Formula, Symmetry, experiment, Method, Mean atomic volume [Å3/atom]
La3Ir7B2, "R-3m, #166", -, DFT (PBE), 16.8
BaMgZnP2, "P3m1, #156", -, LAK, 24.2
IrZnGe, "P4/nmm, #129", -, DFT (r2SCAN), 15.9
NiCo2SiS4, "I-42m, #121", -, DFT (r2SCAN), 17.1
matlockite (lead fluorochloride), -, volume 20.40 Å³/atom (diffraction), r2SCAN+rVV10, 20.0
Ca2SiS4 (calcium thiosilicate), "Fd-3m, #227", -, DFT (r2SCAN), 22.5
BaReO3N, "P41, #76", -, hybrid DFT (HSE06), 17.2
TlGa2F7, "C2/m, #12", -, r2SCAN+rVV10, 14.0
KAuF2, "I41/amd, #141", -, DFT (r2SCAN), 19.7
C2H2NCl2, C2/m, -, r2SCAN+D4, 14.2
PdSi2Se5, "Cm, #8", -, optB86b-vdW, 25.3
Ta5Ni2OsSe2, P4mm, -, r2SCAN+rVV10, 16.8
CsAuHg, P213, -, DFT (r2SCAN), 37.4
Y2Co2GeC, "Immm, #71", -, DFT (r2SCAN), 16.8
Na2PrMn2As3, "I4/mmm, #139", -, DFT (r2SCAN), 22.6
R-Nb2O5, C2/m, volume 14.64 Å³/atom (diffraction), DFT (r2SCAN), 14.0